{"formula": "α-PtZr", "xc": "MS2", "formation energy per atom [eV per atom]": -1.1, "experiment": "formation enthalpy -190 kJ/mol, or -0.99 eV/atom"}
{"formula": "Cs2AgBiBr6 (cesium silver bismuth bromide)", "sg": "Fm-3m", "xc": "vdW-DF2", "formation energy per atom [eV per atom]": -1.2}
{"formula": "BiNbO4 (bismuth niobium oxide)", "sg": "Pnna", "xc": "revPBE", "formation energy per atom [eV per atom]": -2.0}
{"formula": "double perovskite WCaSr2O6", "sg": "P2_1/c", "xc": "HSE06", "formation energy per atom [eV per atom]": -2.8}
{"formula": "Hg7InS6Cl5", "sg": "P-1", "xc": "MS2", "formation energy per atom [eV per atom]": -0.5}
{"formula": "chalcopyrite ZnSiAs2", "sg": "I-42d", "xc": "HSEsol", "formation energy per atom [eV per atom]": -0.3, "experiment": "formation enthalpy -92.9 kJ/mol"}
{"formula": "RhGa3", "sg": "P42/mnm", "xc": "BEEF-vdW", "formation energy per atom [eV per atom]": -0.4, "experiment": "formation enthalpy -0.4654 eV/atom (powder, high-temperature direct synthesis calorimetry)"}
{"formula": "alpha-GeTe", "sg": "R3m", "xc": "rev-vdW-DF2", "formation energy per atom [eV per atom]": -0.1, "experiment": "formation enthalpy -33.4 kJ/mol (298 K)"}
{"formula": "intermetallic Au2HfAl", "sg": "Fm-3m", "xc": "HSE06+D3", "formation energy per atom [eV per atom]": -0.5}
{"formula": "Th2Se5 (thorium selenide)", "sg": "Pbcn", "xc": "RPBE", "formation energy per atom [eV per atom]": -1.4}
{"formula": "K2CuNbS4 (potassium copper niobium sulfide)", "sg": "Fddd", "xc": "HSE06+D3", "formation energy per atom [eV per atom]": -1.2}
{"formula": "intermetallic Rh2FeSn", "sg": "I4/mmm", "xc": "r2SCAN", "formation energy per atom [eV per atom]": -0.4}
{"formula": "NaCl-type DyAs", "xc": "r²SCAN0", "formation energy per atom [eV per atom]": -1.9, "experiment": "formation enthalpy -78.1 kcal/mol (NaCl structure)"}
{"formula": "AlOCl", "sg": "Pmmn", "xc": "r²SCAN+D3", "formation energy per atom [eV per atom]": -2.7, "experiment": "formation enthalpy -794.8 kJ/mol (powder, 298 K, solution calorimetry)"}
{"formula": "KEuGeS4", "sg": "P21", "xc": "vdW-DF-cx", "formation energy per atom [eV per atom]": -1.2}
{"formula": "pyrite-type MnSe2", "sg": "Pa-3", "xc": "r2SCAN", "formation energy per atom [eV per atom]": -0.6, "experiment": "formation enthalpy -180.5 kJ/mol (298 K)"}